Computed values

HSE03 predicts that Zn4SSe2Te [Pmm2] (+2% uniaxial strain along [100]) has a calculated energy band gap of 1.9 eV. Experiment gives CuInSe2 (I-42d) a formation enthalpy of -200 kJ/mol. DFT-r2SCAN predicts that copper indium diselenide [P-4m2] has a formation enthalpy of -0.6 eV/atom. In experiments on HfC (NaCl type, Fm-3m), the density is 12.6 g/cm³. DFT-PBEsol predicts that hafnium carbide [P-6m2] has a mass density of 12.37 g/cc, a mean nearest-neighbour distance of 2.344 Å, a lattice constant a of 3.201 Å, a lattice parameter c of 2.883 Å and a shortest Hf nearest-neighbor distance of 2.344 Å. DFT-PBEsol gives Zn2BVAs4 [I-4] a volume of 19 A^3/atom. DFT (LDA) predicts that Ba2ZrTiO6 [P4mm] (-2% uniaxial strain along [100]) has a volume of 13 A^3/atom. PBEsol+D3(BJ) predicts that an ultrathin sheet of bismuth telluride has an E_vac − E_CBM of 4.3 eV. SCAN predicts that RhRu [Pm-3m] (remark: doubtful) has a net spin moment of 1.1 μ_B/atom. DFT-PBE gives NiPdIr2Si4 [Pm] a mass density of 9.639 g/cc, a mean nearest-neighbour distance of 2.392 Å, a lattice constant a of 5.372 Å, a length of lattice vector b of 3.498 Å, a lattice parameter c of 6.069 Å and a β angle of the conventional unit cell of 90.43 °. DFT-PBEsol gives Ru5Si3 [Pbam] a lattice constant a of 5.208 Å, a length of lattice vector b of 9.768 Å, a lattice parameter c of 4.013 Å, a mass density of 9.592 g/cc, a mean nearest-neighbour distance of 2.421 Å and a distance from silicon to the closest atom in its first coordination shell of 2.367 Å. DFT-PBE predicts that ZrGeSiO6 [P2] has a volume of 19 A^3/atom. PBE+D3(BJ) gives Sn5MgO6 [Cm] (at 3 GPa) a volume of 16 A^3/atom. DFT (LDA) predicts that EuZnSiSe4 [Ama2] (-0.5% biaxial strain in the (010) plane) has a volume of 23 A^3/atom. DFT-PBEsol gives WVO5 [I4mm] (at 2.5 GPa) a volume of 16 A^3/atom. DFT-HSE06 gives PbHfSr2O6 [Fm-3m] a calculated direct band gap of 4.283 eV. In experiments on unstrained Fe (Im-3m), the density is 7.86 g/cm³ (pure). DFT-PBE gives hcp iron [P6_3/mmc] (+1.5% biaxial strain in the (10-10) plane) (remark: doubtful) a lattice parameter c of 3.943 Å, a mass density of 8.930 g/cc, a mean nearest-neighbour distance of 2.428 Å, a distance from iron to the closest atom in its first coordination shell of 2.428 Å, a distance from Fe to its farthest first-shell neighbor of 2.495 Å and an ε⊥ (normal to the (10-10) plane) of -0.862 %. DFT-PBEsol gives Sr3BaSi4N8 [Cm] (-1.5% biaxial strain in the (001) plane) a distance from Sr to its farthest first-shell neighbor of 2.822 Å and an ε⊥ (normal to the (001) plane) of 0.833 %. Experiment gives Zr2Ag (I4/mmm) a volume of 21.08 Å³/atom (diffraction). optB88-vdW predicts that Zr2Ag [I4/mmm] has a volume of 21 A^3/atom. As measured, Cr2F5 (C2/c) has a = 7.773, b = 7.54, c = 7.44 Å (single crystal, 295 K, single-crystal diffraction, on the paper's own axes). DFT-PBE predicts that Cr2F5 [C2/c] (no spin) has a lattice constant a of 7.290 Å, a length of lattice vector b of 7.448 Å, a lattice parameter c of 7.320 Å, a mass density of 3.901 g/cc and a mean nearest-neighbour distance of 1.896 Å. MACE-MPA-0 (machine-learned potential) gives SnCuIn2 [Fm-3m] a wavenumber of the lowest-lying optical phonon at the Brillouin zone centre (negative if imaginary) of 16.08 1/cm. DFT (LDA) gives SnGeO4 [Cmmm] (+3% uniaxial strain along [100]) a wavenumber of the lowest-lying optical phonon at the Brillouin zone centre (negative if imaginary) of 120.0 1/cm. DFT-PBE predicts that Co2Fe3 [I4/mmm] (+1.5% biaxial strain in the (001) plane) has a density of states within about 0.2 eV of the Fermi energy of 0.604 states/eV per atom, a spin polarization near EF of -53.71 % and a largest single-site spin moment (m_max) of 2.799 μB. DFT-PBE predicts that an ultrathin sheet of germanium monosulfide (on the lattice of GeSe) has an IP of 5.4 eV. SevenNet-l3i5 (machine-learned potential) gives FeMnV2 [P4/mmm] (remark: without LO-TO splitting) a highest Γ-point phonon frequency of 283 1/cm. DFT-PBEsol gives a sheet of Cd2AsBr (+2.4% uniaxial strain in its plane, at right angles to a shortest lattice vector, other dimensions held) a work function Φ of 4.8 eV.